## Ruddlesden-Popper Sr3Fe2O6(101), 7.5 Å film
DFT-HSE06 results
remark: not the ground state
theoretical bandgap: 2.13 eV

## SrCaNiSi3 (P-62m, #189)
DFT-r2SCAN results
density: 3.624 g/cm³
average nearest-neighbor distance: 2.617 Å
cell length a: 10.65 Å
unit-cell parameter c: 3.786 Å
average distance between Ca and its 9 nearest neighbours: 3.134 Å
average distance between Sr and its 9 nearest neighbours: 3.375 Å

## AgSbS2(001) (P2/c, #13), 16.2 Å film
DFT-r2SCAN results
theoretical minimum direct band gap: 0.948 eV
lab value: bulk AgSbS2 (miargyrite, monoclinic, Cc): band gap 1.72 eV (powder, diffuse reflectance spectroscopy)

## Nb6IrSn (Pm-3, #200), As incorporated on the Sn sublattice, 1 in 4
DFT-PBEsol results
mean density of states in a window of roughly ±0.4 eV centred on EF: 1.023 states/eV per atom

## Cu3Au-type Ni3Sn, Cr incorporated on the Sn sublattice, 1 in 8
r²SCAN+rVV10 results
remark: doubtful
DOS spin polarization near EF: 10.03 %
net spin magnetization integrated over the cell: 2.781 Bohr magnetons

## TiNi3Al4 (I4/mmm, #139)
MEAM (force field) results
remark: doubtful: it relaxed to a cell whose proportions differ from the given one's by over 8%
GH: 65.03 GPa
E_Hill: 170.3 GPa
C11: 248.4 GPa
C12: 52.83 GPa
C13: 136.6 GPa
C33: 201.4 GPa

## Nb4AlSiC2(11-20) (P-6m2, #187), 6.3 Å film
DFT-HSE06 results
mean density of states in a window of roughly ±0.2 eV centred on EF: 0.365 states/eV per atom

## AgAl (I4mm, #107)
DFT-r2SCAN results
cell length a: 4.001 Å
unit-cell parameter c: 24.66 Å

## Sc2N(11-20) (P63mc, #186), 4.8 Å film
r²SCAN+D3(BJ) results
work function φ: 3.03 eV

## Mn2Fe3Pd(010) (C2/m, #12), 7.0 Å film
DFT-PBEsol results
remark: doubtful
surface energy: 2.88 J/m2

## ordered Zn0.5Hg0.5S0.25Te0.75 (Cm, #8)
DFT-r2SCAN results
theoretical bandgap: 0.00 eV

## Sc2Pt4AlGe (Amm2)
TM results
mean density of states in a window of roughly ±0.4 eV centred on EF: 0.313 states/eV per atom

## CrMnSb2O8 (Cmmm), neutral He interstitial, 24-atom cell, from the pure elements
TM results
remark: not the ground state; doubtful: it includes the strain energy of another functional's geometry
formation energy E_f: 1.43 eV

## ordered Mg0.5Zn0.5S (P-4m2, #115), Sb incorporated on the S sublattice, 1 in 16
r²SCANh results
theoretical E_gap (HOMO-LUMO): 1.350 eV
net spin magnetization integrated over the cell: 1 Bohr magnetons
largest single-site spin moment (m_max): 0.312 Bohr magnetons

## PdCuSn(001) (I4/mmm, #139), 20.3 Å film
DFT-PBEsol results
work function φ: 4.58 eV

## Ca4MgAu (F-43m, #216)
GAM results
mean density of states in a window of roughly ±0.4 eV centred on EF: 0.885 states/eV per atom